With rSCAN, we obtain for TaHfW2N4 (No. 8) (remark: doubtful: it includes the strain energy of another functional's geometry) a ΔE relative to the Pmm2 ordered structure (44% unlike pairs) of -4.245 meV per atom.
Calculations on a 2D sheet of calcium chloride (in-plane uniaxial ε = -1.5%, ⊥ shortest lattice translation) with DFT-PBEsol (remark: doubtful) yield a directionally averaged hole effective mass (harmonic mean) of 3.016 m₀.
Calculations on rocksalt magnesium telluride with PBE+D4 yield a G_VRH of 36.66 GPa and an aggregate Young's modulus Y (VRH) of 88.06 GPa.
Calculations on h-magnesia (No. 194) (at a pressure of 8 GPa) with DFT-PBEsol yield a volumetric strain of -5.348 %.
With PBE0, we obtain for Li6NBr3 (No. 225) a calculated direct gap E_g,dir of 4.287 eV.
Calculations on Sc6InN7 (Immm) (-3% uniaxial strain along [010]) with PET-MAD-S 1.6 (machine-learned potential) yield a strain energy E_s of 12.70 meV per atom and a uniaxial stress (+ tensile, − compressive) of -12.24 GPa.
Calculations on a sheet of MoSSe (+1% biaxial strain in its plane) with PBE+SOC (remark: doubtful) yield an E_vac − E_CBM of 3.7 eV.
Calculations on V6PtPd (No. 123) with MACE-MPA-0 (machine-learned potential) (remark: without LO-TO splitting) yield an ω_max(Γ) of 246 cm^-1.
With SevenNet-l3i5 (machine-learned potential), we obtain for Li6SbAsO8 (No. 3) (remark: without LO-TO splitting) an ω_max(Γ) of 702 cm^-1.
Calculations on Y3Sc4GaN8 (Pm) with PBE0 yield a calculated band gap of 2.1 eV.
Calculations on alpha-SnCN2H5I3 (No. 38) (under uniaxial strain of +3% in the [010] direction) with DFT (LDA) yield a directionally averaged hole effective mass (harmonic mean) of 0.053 m₀, a strain energy E_s of 0.535 meV per atom and a uniaxial stress (+ tensile, − compressive) of 0.355 GPa.
Calculations on BeZnSTe (Cm) (+0.8% biaxial strain in the (001) plane) with DFT-PBEsol yield a directionally averaged hole effective mass (harmonic mean) of 0.314 m₀, a strain energy E_s of 0.767 meV per atom and an average in-plane stress (tensile positive) of 0.908 GPa.
With DFT-PBEsol, we obtain for cubic strontium titanium oxide (under uniaxial strain of -2.4% in the [110] direction) an electron effective mass m* of 0.53 m₀. Experiment gives SrTiO3 (Pm-3m) an electron mass of 1.8 mₑ (roughly, a density-of-states mass, at light doping, below 9 K, from the electronic specific heat, on Nb-doped single crystals).
With GFN1-xTB (tight binding), we obtain for NbW3Se8 (No. 25) (-3% isotropic strain within the (010) plane) a volume of 18 Å³ per atom.
With DFT-PBE, we obtain for TaCr7Co4As12 (No. 6) a volume of 15 Å³ per atom.
Calculations on BiSb3Te6 (No. 8) (+2% isotropic strain within the (001) plane) with PBE+D3(BJ) yield a volume of 32 Å³ per atom.
With PBE+U, we obtain for Ni2Zn2OF6 (No. 227) a net magnetization of 0.0 Bohr magnetons per atom.
Calculations on TiReS4 (P-6m2) with DFT (LDA) (remark: doubtful: it includes the strain energy of another functional's geometry) yield an E_form of -0.9 eV per atom.
Calculations on GaSbP2 (No. 115) with optB88-vdW yield an E_form of 0.1 eV per atom.
With DFT-r2SCAN, we obtain for SiGe (P63/mmc) a volume of 18 Å³ per atom.
With DFT-PBE, we obtain for BaMnPbBi (No. 44) (under uniaxial strain of +3.6% in the [001] direction) a net magnetization of 0.0 Bohr magnetons per atom.
Calculations on GaAlBN3 (No. 156) with DFT-r2SCAN yield a bulk modulus K of 232 GPa.
With DFT-PBEsol, we obtain for Sb2O3 (P-421c) a ρ_calc of 6.375 g/cm³ and a lattice parameter c of 5.390 Å. When Sb2O3 (phase not stated) is measured, the density is 5.76 g/cm³.
With PET-OMAD-S (machine-learned potential), we obtain for ordered In0.25Al0.75As (No. 10) (at a pressure of 7.5 GPa) a volume of 18 Å³ per atom.